DFT-r2SCAN run on Al4V2Ta (I4/mmm) finished: optical dielectric constant (real part, 633 nm) = 11, imaginary permittivity ε″ at 633 nm = 22
DFT-r2SCAN run on NdOF (Pnma) finished: E_f = -4.06 eV atom⁻¹; vs observed: NdOF (R-3m): formation enthalpy = -1202 kJ/mol (powder, 298 K, oxide melt drop solution calorimetry)
r2SCAN+U run on TiMnCa2O6 (P21/c) finished: Mn NQCC (absolute value) = 2.31 MHz, position of the highest-frequency peak in the manganese NQR spectrum = 0.686 MHz, electric field gradient V_zz at Ti = -0.44 ×10²¹ V/m², η_Q(Ti) = 0.39, Ti NQCC (absolute value) = 2.65 MHz, position of the highest-frequency peak in the titanium NQR spectrum = 0.558 MHz
r2SCAN shifted to the HSE06 gap with spin–orbit coupling run on CsPbI2F (P4/mmm) finished: RI (long-wavelength limit) = 2.26, electronic contribution to the dielectric constant = 5.11, RI at 589 nm = 2.54, long-wavelength Δn = 0.593, birefringence at 589 nm = 0.903, threshold energy for direct absorption of 1 per micrometer = 1.23 eV
r2SCAN with spin–orbit coupling run on V6BaSe8 (R-3) finished: μ_orb of V (spins ∥ c) = -0.031 Bohr magnetons, local orbital moment on V for spin quantisation along the a axis = -0.017 Bohr magnetons
DFT-r2SCAN run on La2AuGa (Amm2) finished: minimum gold–gallium bond distance d_min = 2.91 Å, minimum lanthanum–gold bond distance d_min = 3.19 Å, minimum lanthanum–gallium bond distance d_min = 3.20 Å
DFT-r2SCAN run on Ti6TaBi (Amm2) finished: shear elastic modulus = 40.3 GPa, Young's modulus = 108 GPa, Poisson's ratio ν = 0.34, density = 7.68 g cm⁻³, modulus of hydrostatic compression = 111 GPa, universal elastic anisotropy (A_U) = 2.0
r2SCAN+rVV10 shifted to the HSE06 gap run on NpIn2CsI6 (R3) finished: ordinary index n_o at 589 nm (E ⊥ c) = 2.14, refractive index along the c axis at 589 nm = 2.15
r2SCAN+rVV10 run on Sn2Cd2SbP3 (C2) finished: Cd 4d orbital occupancy per atom = 10, DOS-weighted average of E − E_VBM over occupied Cd 4d states = -8.54 eV, Sn 5s orbital occupancy per atom = 1.3, DOS-weighted average of E − E_VBM over occupied Sn 5s states = -8.29 eV, Sn 5p orbital occupancy per atom = 2.3, Sb 5s orbital occupancy per atom = 1.7
r2SCAN+rVV10 run on SnRbP2S7 (C2) finished: absolute local spin moment on Sn including SOC = 0.16 Bohr magnetons
DFT-r2SCAN run on BiAu2Tb5 (I4/mcm) finished: absorptive part of the interband relative permittivity at 3 eV = 9.1, absorptive part of the interband relative permittivity at 5 eV = 7.7
r2SCAN+rVV10 run on AsTe2 (Pnma) finished: average volume per atom = 29.1 A^3/atom